Simulation summary

Formula; Space group; System; Method; Remark; Result; expt.
InSiS3; -; neutral V(In) in a sheet, relative to the pure elements, supercell of 30 atoms; GGA-PBEsol; -; defect formation energy 1.69 eV; -
Ga2GeBi(1 1 0) surface; #122; 4.2 Å thick layer; r2SCAN+SOC; -; DOS within ~0.2 eV of EF 0.219 states/eV per atom; -
wolframite-type MgMoO4; P2/c; Zr substituting for Mo, 25% Zr; HLE17; -; "net μ_spin per cell 2 Bohr magnetons; maximum local spin moment 0.737 Bohr magnetons"; -
Ta9As2Te16; #1; near configuration; r2SCAN+rVV10+SOC; -; DOS within ~0.4 eV of EF 0.392 states/eV per atom; -
As2Se3; #12; Nb(As) (3-fold site), on 1 of 12 sublattice sites; HSE; doubtful; "net μ_spin per cell 0.500 Bohr magnetons; maximum local spin moment 0.539 Bohr magnetons"; -
In3GaN2As2; Cm; (010) surface, 9.6 Å film; HISS; -; theoretical smallest valence-to-conduction band gap at the same k-point 1.445 eV; -
NiPdGe; #129; -; rev-vdW-DF2; -; DOS within ~0.4 eV of EF 0.229 states/eV per atom; -
Cu9LaSr2; #12; Li(Cu) (site 3 of 3), on 1 of 27 sublattice sites; PET-OMAD-S (machine-learned potential); -; energy of substitution 0.01 eV; -
Pd13Ni2; P-1; -; r²SCAN; -; "DOS within ~0.4 eV of EF 1.116 states/eV per atom; spin polarization around the Fermi energy -40.42 %; maximum local spin moment 1.248 Bohr magnetons"; -
InCuPd2; #123; neutral V(Cu), relative to the pure elements, supercell of 32 atoms; r²SCAN; -; defect formation energy 0.84 eV; -
ilmenite TiNiO3; #148; -; MN15; not the ground state; "theoretical maximum gap around the Fermi energy 5.526 eV; theoretical HOMO-LUMO energy gap ΔEHL 5.526 eV; maximum local spin moment 1.672 Bohr magnetons"; ordered moment = 2.25 μB (for Ni)
HgCsBrI2(1 0 0) surface; #11; 7.8 Å thick layer; GGA-PBEsol; -; CBM depth below vacuum 3.38 eV; -
PdSr2; #139; Li(Pd), on 1 of 9 sublattice sites; r²SCAN; -; energy of substitution 1.46 eV; -
Sr2PbSnO6; P21/c; -; MACE-MPA-0+D3(BJ) (machine-learned potential); -; "isotropic shear modulus μ (Hill approximation) 61.97 GPa; E_VRH 160.6 GPa; Poisson's ratio νH in the Hill approximation 0.296; polycrystalline longitudinal elastic wave velocity vl 5.542 km s⁻¹; vt (polycrystal) 2.984 km s⁻¹; θD^el 409.1 K"; -
Zn3Sb2(1 0 0) surface; #2; 8.4 Å thick layer; GGA-PBEsol; -; "mean nearest-neighbor separation 2.584 Å; distance between the top and bottom atomic planes of the slab 7.343 Å; shortest interatomic distance 2.486 Å"; -
Ga3In5Te2Se4S2; #6; -; r2SCANh; doubtful: it includes the strain energy of another functional's geometry; energy of mixing ΔE_mix (reference states: Ga4TeSe2S and In4TeSe2S, both in space group P2/m) 13.92 meV atom⁻¹; -